First-principles data

Q: What does HSE06+D3(BJ) give for a sheet of W2Mo3Se10 [Cm] (1 layer)?
A: The ionization energy is 5.63 eV.

Task: estimate the r2SCAN-L result for intermetallic Yb2Sn [P63/mmc, hexagonal].
Answer: density of states within about 0.4 eV of the Fermi level 0.132 states/eV per atom

Task: estimate the SevenNet-0 (machine-learned potential) result for F_i^0 in ReAgF6 (rhenium silver fluoride) [R-3, rhombohedral] (pure-element reservoirs, 32-atom supercell).
Answer: formation energy -1.83 eV

Q: What does r2SCAN give for a (101) slab of intermetallic Ru4RhAl5 [P4/mmm, tetragonal] (d_slab = 8.7 Å)?
A: The work function is 3.94 eV.

Task: estimate the HSE06 result for LaY2In3Se6 (lanthanum yttrium indium selenide) [C2/m, monoclinic].
Answer: energy of mixing from YInSe2 and LaInSe2 in the R-3m structure 4.719 meV/atom

Q: What does MEAM (force field) give for intermetallic CoCu4 [R-3m, rhombohedral]?
A: The elastic constant C44 is 45.21 GPa, the Poisson's ratio (Hill average) is 0.343, the longitudinal speed of sound in a polycrystal is 5.153 km/s, the transverse speed of sound in a polycrystal is 2.522 km/s and the elastic Debye temperature is 371.4 K.

Task: estimate the r2SCAN result for Al_Zn (site 1 of 3) in Cd3Zn3S5Se [P1, triclinic] (substituted fraction x = 1/6).
Answer: lattice constant a 4.020 Å, lattice constant b 6.689 Å, lattice constant c 10.62 Å, mean distance from the doped site to its 4 nearest neighbours 2.357 Å and change in volume per atom 1.771 %

Q: What does PBEsol give for a thin (001)-oriented layer of CmAs (roughly 12 Å in thickness, tin in place of the outermost curium)?
A: The mean distance to the nearest neighbour is 2.841 Å, the height between the outermost atoms is 9.009 Å and the distance from a replaced site to the nearest atom of the rest of the film is 2.763 Å.

Q: What does PBEsol give for Hf5TaFe4 [P4/mmm]?
A: The volume is 15.8 Å³ per atom.

Q: What does HSE06 give for V_K^0 (16-fold site) in K7TaAs4 (potassium tantalum arsenide) [Pmn21, orthorhombic] (calculated in a cell of 24 atoms) (remark: doubtful: the k-mesh, or the interpolation on it, may be too coarse)?
A: The calculated widest gap near the Fermi level is 1.285 eV.
In experiments on undoped K7TaAs4 (Pmn21), the band gap is 1.8 eV.

Q: What does PBEsol give for a (100) slab of intermetallic MgCe2Ni2 [P4/mbm, tetragonal] (d_slab = 11.2 Å)?
A: The work function is 2.85 eV.

Task: estimate the PBEsol result for the (11-20) surface of Zr2WVC4 [R3m] (6.3 Å film).
Answer: work function 3.72 eV